Computed values

| Formula | Symmetry | System | experiment | Method | Remark | Result |
|---|---|---|---|---|---|---|
| In2S3 | R-3c | +3% biaxial strain in the (11-20) plane | unstrained In2S3 (R-3c): volume = 21.83 Å³/atom (diffraction) | PET-OMat-S (machine-learned potential) | - | volume per atom 23.6 Å3/atom |
| CSi4 | No. 12 | - | - | DFT-PBEsol | - | N(E) within ~0.2 eV of EF 0.103 states/eV per atom; arithmetic mean of the Voigt and Reuss shear moduli 71.27 GPa; Young's modulus (Voigt–Reuss–Hill average) 177.7 GPa; ν_VRH 0.246; calculated Vickers hardness (empirical relation) 10.76 GPa; longitudinal wave velocity of the polycrystalline aggregate 8.954 km/s |
| Ta2CN | No. 187 | - | - | DFT-PBE | without LO-TO splitting | maximum zone-center phonon frequency (no LO-TO splitting) 668 cm⁻¹ |
| Ti2HfMoC4 | No. 10 | - | - | DFT-PBE | - | N(E) within ~0.2 eV of EF 0.385 states/eV per atom |
| Co2NiFe | No. 139 | - | - | PET-OMat-S (machine-learned potential) | - | ΔHf 0.00 eV/atom |
| ZnSnS2 | No. 25 | - | - | PW91 | without LO-TO splitting | maximum zone-center phonon frequency (no LO-TO splitting) 264 cm⁻¹ |
| MgZnAsCl | - | sheet | - | DFT-PBE | - | a-axis length 4.007 Å; average nearest-neighbor distance ⟨dNN⟩ 2.507 Å; out-of-plane distance between the outermost atoms 3.596 Å; minimum first-shell distance around Mg 2.633 Å; largest Mg–ligand distance in the first coordination shell 3.289 Å |
| brookite TiO2 | Pbca | - | band gap = 3.0 eV (brookite) | WC | - | calculated minimum direct band gap 2.306 eV |
| dicobalt boride (Co2B) | No. 140 | - | ordered moment = 0.8 μB (tetragonal CuAl2-type, for Co) | DFT-PBE | - | N(E) within ~0.2 eV of EF 1.001 states/eV per atom; spin polarization P close to the Fermi level -48.54 %; largest single-site spin moment (m_max) 1.076 μ_B |
| Mo3S4Se2 | - | sheet | - | DFT (LDA) | doubtful | harmonic average of the effective mass of holes over crystal directions 0.620 mₑ |
| SnPtS2Se2 | No. 156 | - | - | PBE+D3(BJ) | - | volume per atom 21.9 Å3/atom |
| K2Na3Ag3Se4 | No. 8 | - | - | HSE06@PBE | - | calculated E_gap 1.76 eV |
| YScSi2O7 | C2 | - | - | MACE-MPA-0 (machine-learned potential) | - | bulk modulus B 141 GPa |
| TaNb2N3 | No. 164 | - | - | DFT-PBEsol | - | a-axis length 3.088 Å; cell length c 7.629 Å; ρ 10.77 g cm⁻³; average nearest-neighbor distance ⟨dNN⟩ 2.182 Å |
| In2TeS | Cm | - | - | DFT (LDA) | doubtful: it includes the strain energy of another functional's geometry | E − E(Pmn21 ordering) -8.483 meV/atom |
| Li2BiNbO6 | R-3 | - | - | PBE+U | - | harmonic average of the effective mass of holes over crystal directions 2.293 mₑ |
| Mo3Mn3B8 | No. 25 | - | - | DFT-PBE | - | a-axis length 3.030 Å; cell length b 3.102 Å; cell length c 13.16 Å |
| SnBiSbS4 | No. 119 | - | - | DFT (LDA) | - | ΔHf -0.29 eV/atom |
| ZrPtS4 | No. 156 | - | - | MACE-MPA-0+D3(BJ) (machine-learned potential) | - | arithmetic mean of the Voigt and Reuss shear moduli 22.53 GPa; Young's modulus (Voigt–Reuss–Hill average) 58.57 GPa; stiffness matrix element C11 152.4 GPa; stiffness matrix element C12 46.73 GPa; stiffness matrix element C13 15.63 GPa; stiffness matrix element C33 51.09 GPa |
| SnGe2Si3N8 | No. 6 | - | - | DFT-PBEsol | doubtful | harmonic average of the effective mass of holes over crystal directions 1.954 mₑ |
| zinc-blende MnN | F-43m | -1% biaxial strain in the (110) plane | - | DFT-PBEsol | - | ρ 6.179 g cm⁻³; average nearest-neighbor distance ⟨dNN⟩ 1.816 Å; minimum first-shell distance around N 1.816 Å; largest N–ligand distance in the first coordination shell 1.823 Å; out-of-plane strain normal to (110) 1.609 % |
| YZrRh4 | F-43m | at 15 GPa | - | r2SCAN+rVV10 | - | N(E) within ~0.2 eV of EF 0.605 states/eV per atom |
| Zn2STe | No. 156 | -1.5% strain applied along the [1-100] axis | unstrained ZnS0.5Te0.5 (alloy): band gap = 2.36 eV | HSE06@PBE | - | calculated E_gap 0.99 eV |
| Cs2GeI6 | No. 225 | at the lattice parameters of Cs2SnI6 | - | DFT-PBEsol | - | bulk modulus B 8 GPa |
| Ba2SnZrO6 | No. 123 | - | - | DFT-PBE | - | arithmetic mean of the Voigt and Reuss shear moduli 92.52 GPa; Young's modulus (Voigt–Reuss–Hill average) 227.3 GPa; stiffness matrix element C11 270.8 GPa; stiffness matrix element C12 71.19 GPa; stiffness matrix element C13 74.33 GPa |
| Mg2Zn3O5 | No. 160 | -3% strain applied along the [0001] axis | - | DFT-PBE | - | electron effective mass 0.23 mₑ |
| PdNi | No. 164 | under biaxial strain of -2% in the (0001) plane | - | DFT (r2SCAN) | - | N(E) within ~0.2 eV of EF 1.572 states/eV per atom; mean Fermi speed 2.539 10⁵ m/s; spin polarization P close to the Fermi level -74.79 %; largest single-site spin moment (m_max) 0.891 μ_B |
| ZrTiSi2 | No. 31 | - | - | PET-OMAD-S (machine-learned potential) | - | ΔHf -0.93 eV/atom |
| Hf3ZrS8 | No. 25 | - | - | DFT-PBEsol | - | electron effective mass 0.46 mₑ |
| HfZr3Se8 | No. 115 | - | - | revTPSS | doubtful: it includes the strain energy of another functional's geometry | ΔHf -1.11 eV/atom |
| Pb3ZrTi2O9 | No. 25 | under biaxial strain of +2% in the (010) plane | - | GLLB-SC | doubtful | electron effective mass 1.62 mₑ |
| HfO2 | Pca21 | +2% uniaxial strain along [100], other dimensions held | - | DFT-PBE | doubtful | strain energy 3.921 meV/atom |